DFT results

Compound & Symmetry & System & Theory & Result & expt. \\
\hline
K2TaNbO6 & Cm & - & DD-r2SCANH & calculated E$_g$ (direct) 4.451 eV & - \\
K$_3$Na$_2$Br$_5$ & No. 139 & - & HSE06 hybrid DFT & calculated E$_g$ (direct) 5.294 eV & - \\
Sr$_4$Ca$_2$SnGeTe$_8$ & No. 12 & - & DFT (PBEsol) & calculated E$_g$ (direct) 1.687 eV & - \\
Pb$_4$SnSe$_2$Te$_3$ & No. 44 & +3% equibiaxial strain in (010) & HSE06 hybrid DFT & calculated E$_g$ (direct) 0.927 eV; energy relative to the unstrained structure 12.45 meV/atom; mean in-plane stress (negative in compression) 1.994 GPa & - \\
ilmenite-type ZnSnO$_3$ & - & ε_[0001] = -3%, uniaxial & r2SCAN0 & calculated E$_g$ (direct) 4.650 eV & unstrained ZnSnO3 (R-3): band gap 3.7 eV (powder, optical absorption) \\
Sr$_4$Pb$_3$O$_{10}$ & No. 139 & - & HSE06 hybrid DFT & calculated E$_g$ (direct) 1.631 eV & - \\
Y$_4$HfZr$_3$O$_{14}$ & No. 166 & - & PBE0 & calculated E$_g$ (direct) 5.285 eV & - \\
C$_{14}$H$_{14}$B$_2$N$_2$O$_{12}$Pt & No. 2 & - & DSH & calculated E$_g$ (direct) 5.395 eV & - \\